TPSS run on Rb2NbCl4Br2 [I4/mmm] (remark: doubtful: it includes the strain energy of another functional's geometry) finished: formation enthalpy = -1.54 eV/atom
r²SCAN+SOC run on GaInBSb3 [Imm2, #44] (remark: doubtful: it includes the strain energy of another functional's geometry) finished: formation enthalpy = 0.14 eV/atom
r2SCAN meta-GGA run on Rh2CuAl3 [P4/mmm] finished: formation enthalpy = -0.86 eV/atom
r2SCAN meta-GGA run on Cu2PdPt [Fm-3m, #225] finished: formation enthalpy = -0.14 eV/atom
MACE-MPA-0 (machine-learned potential) run on InAu3Pd [Cmcm, #63] finished: formation enthalpy = -0.22 eV/atom
r²SCAN+D3(BJ) run on CuSiP2 [I-42d, #122] finished: formation enthalpy = -0.17 eV/atom
DFT (PBEsol) run on ZnScMg2 [P4mm, #99] finished: formation enthalpy = -0.13 eV/atom
SevenNet-0 (machine-learned potential) run on NbO2 (niobium(IV) oxide) [P2_1/c, #14] finished: formation enthalpy = -2.46 eV/atom; vs expt.: NbO2 (I41/a): formation enthalpy = -796.2 kJ/mol (298 K)
N12 run on SrBa3O3 [R3m, #160] finished: formation enthalpy = -2.03 eV/atom
SevenNet-l3i5 (machine-learned potential) run on cubic potassium silicofluoride finished: formation enthalpy = -3.19 eV/atom; vs expt.: formation enthalpy = -2956 kJ/mol, or -3.404 eV/atom (298.15 K, National Bureau of Standards evaluated thermochemical data)
r²SCAN+D3(BJ) run on ordered NiTe0.5Se1.5 [R-3m, #166] finished: formation enthalpy = -0.28 eV/atom
PET-OMat-S (machine-learned potential) run on IrZrP [Pnma, #62] finished: formation enthalpy = -1.18 eV/atom